Benchmark for Ba4Si3Br2 (P21/c)

Volume
- measured: 31.82 Å³/atom (diffraction)
- calculated, r2SCAN+rVV10: 31.8 Å³/atom